Calculated properties

r2SCAN run on Rb2Hf(PO4)2 (P-3) finished: magnitude of the Hf quadrupole coupling constant = 250 MHz, max. NQR freq. (Hf) = 53.6 MHz, Vzz(P) = -2.84 ×10²¹ V/m², quadrupole asymmetry parameter for phosphorus = 0.00
r2SCAN run on monoclinic Sr2SeO4F2 (C2/c) finished: energy separation between the two highest valence bands = 0.24 eV
r2SCAN+rVV10 run on monoclinic Cs3IBr (P2_1/m) finished: electron population outside the atomic regions per formula unit = 0.23
r2SCAN run on rhombohedral HfU3Na4N8 (R-3m) finished: mean Bader atomic volume of sodium = 8.9 Å³, mean Bader atomic volume of uranium = 16.2 Å³, mean Bader atomic volume of hafnium = 11.6 Å³, mean Bader atomic volume of nitrogen = 16.8 Å³
r2SCAN run on orthorhombic Ce3NaS6 (Cmc2_1) finished: mean Bader atomic volume of sodium = 9.6 Å³, mean Bader atomic volume of cerium = 19.1 Å³, mean Bader atomic volume of sulfur = 29.8 Å³
r2SCAN+rVV10 run on C24H32CuN8O4S2 (P-1) finished: 2p orbital population per C atom (occupied states) = 2.7, band center ε_2p − E_VBM of occupied C states = -5.19 eV, 2p orbital population per O atom (occupied states) = 4.7, band center ε_2p − E_VBM of occupied O states = -3.22 eV, 3p orbital population per S atom (occupied states) = 4.3, band center ε_3p − E_VBM of occupied S states = -1.71 eV
r2SCAN+rVV10 run on monoclinic CH2HgN5 (P2_1/c) finished: 1s orbital population per H atom (occupied states) = 0.5, band center ε_1s − E_VBM of occupied H states = -7.90 eV
r2SCAN+rVV10 shifted to the HSE06 gap run on C14H11NO2 (P-1) finished: long-wavelength index of refraction = 1.88, electronic dielectric constant = 3.55, real part of the complex refractive index at 589 nm = 1.97, double refraction at long wavelengths = 0.577, Δn at 589 nm = 0.709, reciprocal dispersive power = 12
r2SCAN+rVV10 shifted to the HSE06 gap run on triclinic C12H11BrO4 (P-1) finished: refractive index n for 589 nm light polarised at 44° to the c axis = 1.60, refractive index at 589 nm in a direction 50° from the b axis = 1.92, principal refractive index at 589 nm (34° from a) = 2.50
r2SCAN run on tungsten bronze Nb5YK2O15 finished: energy separation between the two highest valence bands = 0.00 eV
r2SCAN run on monoclinic AgSb2S4 (C2/c) finished: volume = 24 Å³/atom
r2SCAN run on La3Ir2Pd2Ge4 (Immm) finished: mean Bader atomic volume of lanthanum = 21.5 Å³, mean Bader atomic volume of iridium = 20.9 Å³, mean Bader atomic volume of palladium = 23.4 Å³, mean Bader atomic volume of germanium = 19.1 Å³
r2SCAN run on BaLa(BO3)2 (R-3) finished: volume = 16 Å³/atom
r2SCAN shifted to the HSE06 gap run on Mg2CdAs2 (P3m1) finished: ordinary-ray index of refraction at a wavelength of 589 nm = 3.96, refractive index for 589 nm light polarised parallel to the c-axis = 4.36
r2SCAN+rVV10 run on triclinic C12H20N12Na2NiO18 (P-1) finished: elastic stiffness constant C45 = -8.4 GPa, elastic stiffness constant C46 = 5.0 GPa, elastic stiffness constant C56 = -6.0 GPa
r2SCAN run on orthorhombic SnCoSc (Cmcm) finished: ρλ along the worst axis = 50.6 ×10⁻¹⁶ Ω m²
r2SCAN run on Cu2AuF6 (C2/c) finished: nearest-neighbour Cu–F distance = 1.86 angstrom, nearest-neighbour Au–F distance = 2.09 angstrom
r2SCAN run on hexagonal Sn3Pd2IrY3 (P-62m) finished: CIE 1976 lightness = 74, a* = -1, b* coordinate in CIELAB colour space = 3, CIELAB chroma C* = 3
r2SCAN run on monoclinic EuPt2S4O16 (C2/m) finished: Js = 0.18 T, spin polarisation at the Fermi level = 100 %
r2SCAN run on monoclinic BeRbH3 (P2_1/c) finished: volume = 15 Å³/atom
r2SCAN+rVV10 run on C14H20O3 (P-1) finished: effective mass of electrons at an angle of 3° to the crystallographic a axis = 7.3 m_0
r2SCAN+rVV10 run on orthorhombic Ag4RbCl7 (Immm) finished: 4p orbital population per Rb atom (occupied states) = 6.0, mean energy of the filled rubidium 4p states measured from the Fermi level = -9.50 eV, 4d orbital population per Ag atom (occupied states) = 9.7, mean energy of the filled silver 4d states measured from the Fermi level = -2.88 eV, 3p orbital population per Cl atom (occupied states) = 5.5, mean energy of the filled chlorine 3p states measured from the Fermi level = -2.77 eV
r2SCAN + SOC run on sulvanite Cu3VS4 (P-43m) finished: r2SCAN band gap with spin-orbit coupling = 1.16 eV; vs experiment: band gap = 1.3 eV (infrared absorption edge)
HSE06 run on triclinic K2Mg(H2P2O7)2·2H2O (P-1) finished: calculated band gap = 7.4 eV
r2SCAN run on Ba2Zn4Sn3Ge (P-4m2) finished: 5p orbital population per Ba atom (occupied states) = 6.0, mean energy of the filled barium 5p states measured from the Fermi level = -13.77 eV, 3d orbital population per Zn atom (occupied states) = 10, mean energy of the filled zinc 3d states measured from the Fermi level = -7.55 eV, 5s orbital population per Sn atom (occupied states) = 1.7, mean energy of the filled tin 5s states measured from the Fermi level = -7.40 eV
r2SCAN run on monoclinic InPd8Se2 (Cm) finished: E_form = -0.3 eV/atom
r2SCAN+rVV10 run on orthorhombic C12H12EuNaO12 (C222_1) finished: volume = 10 Å³/atom
r2SCAN+rVV10 run on monoclinic C13H10ClI2N (C2/c) finished: 5p orbital population per I atom (occupied states) = 5.0, band center ε_5p − E_VBM of occupied I states = -1.35 eV, 3p orbital population per Cl atom (occupied states) = 5.6, band center ε_3p − E_VBM of occupied Cl states = -1.40 eV
r2SCAN run on rhombohedral Rh4MgSc3 (R-3m) finished: interband imaginary permittivity ε″ at 0.5 eV = 39, interband imaginary permittivity ε″ at 0.75 eV = 51, interband imaginary permittivity ε″ at 1 eV = 51, interband imaginary permittivity ε″ at 1.25 eV = 32, interband imaginary permittivity ε″ at 1.5 eV = 20, interband imaginary permittivity ε″ at 2 eV = 11
r2SCAN run on orthorhombic Au2Ag3Zr2 (Cmmm) finished: unscreened Drude plasma energy = 4.26 eV, minimum unscreened plasma energy over polarizations = 2.93 eV, lowest plasmon energy = 11.20 eV, localized surface plasmon resonance quality factor −ε1/ε2 at 633 nm = 0.53, solar absorptance αs (opaque) = 37 %, luminous transmittance of a 10 nm thick film = 26 %
r2SCAN run on tetragonal Co2Hf2Y (I4/mmm) finished: wavelength at the reflectance minimum = 650 nm, reflectance at the local minimum of the reflection spectrum = 49 %
r2SCAN run on orthorhombic ZnNi5Sc6 (Cmmm) finished: mean atoms-in-molecules (AIM) charge on Sc = 1.48 e, mean atoms-in-molecules (AIM) charge on Ni = -1.55 e, mean atoms-in-molecules (AIM) charge on Zn = -1.15 e